{"formula": "Nb3V2CN4", "sg": "P3m1, no. 156", "xc": "r2SCAN", "electronic DOS in a window of about ±0.2 eV centered on the Fermi energy [states/eV per atom]": 0.355}
{"formula": "francium cadmium chloride (FrCdCl3)", "sg": "Pm-3m, no. 221", "xc": "SG4", "average electron effective mass [m₀]": 0.24}
{"formula": "yttrium titanium indium carbide (YTi2InC)", "sg": "P4/mmm, no. 123", "xc": "SCAN", "remark": "doubtful: it includes the strain energy of another functional's geometry", "formation enthalpy [eV/atom]": -0.58}
{"formula": "Al4AsSb3", "sg": "P-4m2", "xc": "LDA", "volume per atom [Å³ per atom]": 27.1}
{"formula": "MgCd2SeTe2", "sg": "Cm, no. 8", "case": "8 GPa", "xc": "r2SCAN", "remark": "without LO-TO splitting", "highest Γ-point phonon frequency [cm-1]": 351}
{"formula": "In2Ga2PSbAsN", "sg": "Pm, no. 6", "xc": "PBEsol", "longitudinal sound speed in the polycrystalline material [km/s]": 4.322, "polycrystalline shear wave velocity [km/s]": 2.231, "Debye characteristic temperature from elastic data [K]": 263.7}
{"formula": "PbBrI", "sg": "R-3m", "case": "+1% biaxial strain in the (0001) plane", "xc": "HSE06+D3", "volume per atom [Å³ per atom]": 41.0}
{"formula": "zirconium nitride (Zr3N)", "sg": "R-3c, no. 167", "xc": "AM05", "volume per atom [Å³ per atom]": 17.7}
{"formula": "iridium ruthenium platinum oxide (IrRuPt2O8)", "sg": "Immm, no. 71", "xc": "r2SCAN-L", "remark": "doubtful: the cells may be in different spin or electronic states, so their differences needn't come from the stated change", "total magnetic moment per atom [μB/atom]": 0.13}
{"formula": "BeHgZnS3", "sg": "Imm2", "xc": "rMGGAC", "computed lowest direct band-gap energy E_dir [eV]": 2.298}
{"formula": "ordered Mg0.5Zn0.5Se", "sg": "Pmn21, no. 31", "xc": "PBEsol", "volume per atom [Å³ per atom]": 22.0}
{"formula": "beta-NaFeO2-type magnesium silicon nitride", "case": "biaxially strained by +2.25% in the (100) plane", "xc": "PET-OMAD-S (machine-learned potential)", "volume per atom [Å³ per atom]": 11.0}
{"formula": "ordered Cd0.75Zn0.25Se", "sg": "R3m, no. 160", "xc": "HSE06", "formation enthalpy [eV/atom]": -0.78}
{"formula": "LiIrGa2 intermetallic", "sg": "Fm-3m, no. 225", "xc": "r2SCAN", "e-ph coupling constant": 0.893, "electronic mean free path ℓ at 300 K [nm]": 5.160, "measured": "electron–phonon coupling constant 0.57 (polycrystal, by McMillan's formula, inverted McMillan formula from Tc and the Debye temperature)"}
{"formula": "MgYAu2 intermetallic", "sg": "P63/mmc, no. 194", "xc": "r2SCAN", "room-temperature resistivity [micro-ohm cm]": 23.2}
{"formula": "ordered Mg0.25Zn0.25Cd0.5Te0.25Se0.75", "sg": "Cm, no. 8", "xc": "PBEsol+D3(BJ)", "m_h* (harmonic average over directions) [m₀]": 0.237}
{"formula": "ordered WNbS2Te1.5Se0.5", "sg": "Pm, no. 6", "xc": "HSE06", "electronic DOS in a window of about ±0.4 eV centered on the Fermi energy [states/eV per atom]": 0.301}
{"formula": "AuAl intermetallic", "sg": "Pnma, no. 62", "xc": "vdW-DF", "electronic DOS in a window of about ±0.2 eV centered on the Fermi energy [states/eV per atom]": 0.270}
{"formula": "LiCuGa2SeS3", "sg": "Cm, no. 8", "xc": "r2SCAN", "largest normal-mode wavenumber at the simulation cell's Brillouin-zone center [cm-1]": 420.5, "ΔE_mix vs. I-42m LiCuGa2Se4 and I-42m LiCuGa2S4 [meV per atom]": 3.720}
{"formula": "PbTe (lead(II) telluride)", "sg": "P63/mmc, no. 194", "case": "biaxially strained by +1.2% in the (11-20) plane", "xc": "MACE-MPA-0 (machine-learned potential)", "volume per atom [Å³ per atom]": 36.2, "measured": "unstrained PbTe (Fm-3m): volume 33.61 Å³/atom (298 K, diffraction)"}
{"formula": "niobium cobalt nickel silicide (NbCoNiSi2)", "sg": "I-4m2, no. 119", "xc": "r2SCAN+rVV10", "electronic DOS in a window of about ±0.2 eV centered on the Fermi energy [states/eV per atom]": 0.428, "DOS spin polarization near E_F [%]": -6.18, "maximum site-projected spin moment [μ_B]": 0.729}
{"formula": "Sc2O2Se", "sg": "P-3m1, no. 164", "xc": "rSCAN", "remark": "doubtful: it includes the strain energy of another functional's geometry", "formation enthalpy [eV/atom]": -3.24}
{"formula": "CdSiF6", "sg": "R-3, no. 148", "xc": "r2SCAN+D3(BJ)-ATM", "static k value": 5.3}
{"formula": "β-TaNO", "sg": "P21/c", "xc": "DD-RSH-CAM", "computed bandgap energy [eV]": 3.45, "measured": "band gap 2.5 eV (approximate value)"}